Computed values

DFT (PBE) gives K2La2Ti3O10 (I4/mmm) (+0.8% biaxial strain in the (110) plane) a lattice parameter along the a axis of 3.916 angstrom, a c-axis lattice parameter of 30.29 angstrom, a density ρ of 4.715 g/cc, a mean distance to the closest neighbouring atom of 2.084 angstrom, a shortest bond length from Ti to its first coordination sphere of 1.763 angstrom and a longest center-to-vertex distance in the Ti coordination polyhedron of 1.958 angstrom. Experiment gives unstrained K2La2Ti3O10 (Ruddlesden-Popper type, I4/mmm) a = 3.877, c = 29.824 Å.
DFT (PBE) gives GaAl (R-3m) (under biaxial strain of +3% in the (10-10) plane) a lattice parameter along the a axis of 2.880 angstrom, a density ρ of 4.541 g/cc, a longest center-to-vertex distance in the Ga coordination polyhedron of 3.063 angstrom and a strain perpendicular to the (10-10) plane of -5.326 %.
DFT (PBEsol) gives Cd₂SO (P4/mmm) a lattice parameter along the a axis of 3.623 angstrom, a c-axis lattice parameter of 5.002 angstrom, a density ρ of 6.903 g/cc and a mean distance to the closest neighbouring atom of 2.501 angstrom.
r2SCAN meta-GGA predicts that Ti2SiGeO8 (Imm2) has a lattice parameter along the a axis of 6.253 angstrom, a unit-cell edge length b of 6.294 angstrom, a c-axis lattice parameter of 5.797 angstrom, a density ρ of 4.723 g/cc, a mean distance to the closest neighbouring atom of 1.838 angstrom and a shortest bond length from Ge to its first coordination sphere of 1.857 angstrom.
DFT (PBEsol) gives δ′-Ti₂N (P = 5 GPa) a lattice parameter along the a axis of 4.080 angstrom, a c-axis lattice parameter of 8.676 angstrom, a density ρ of 5.048 g/cc, a mean distance to the closest neighbouring atom of 2.020 angstrom, a shortest bond length from Ti to its first coordination sphere of 2.020 angstrom and a longest center-to-vertex distance in the Ti coordination polyhedron of 2.045 angstrom. As measured, Ti2N (I41/amd) at ambient pressure has a = 4.149, c = 8.786 Å (powder neutron diffraction). As measured, Ti2N (P42/mnm) at ambient pressure has a density of 4.913 g/cm³ (X-ray density).
DFT (PBE) predicts that chalcopyrite CuAlTe₂ has a lattice parameter along the a axis of 6.100 angstrom, a c-axis lattice parameter of 12.11 angstrom, a density ρ of 5.097 g/cc and a mean distance to the closest neighbouring atom of 2.622 angstrom. Experiment gives CuAlTe2 (I-42d) a = 5.96 Å (chalcopyrite, 300 K) and a density of 5.5 g/cm³ (chalcopyrite).
DFT (PBEsol) gives Zn₈S₅Se₃ (P3m1) a lattice parameter along the a axis of 3.863 angstrom, a c-axis lattice parameter of 25.29 angstrom, a density ρ of 4.676 g/cc and a mean distance to the closest neighbouring atom of 2.342 angstrom.
DFT (PBEsol) predicts that InTiF₄ (P-43m) has a lattice parameter along the a axis of 5.090 angstrom, a density ρ of 3.005 g/cc and a mean distance to the closest neighbouring atom of 1.972 angstrom.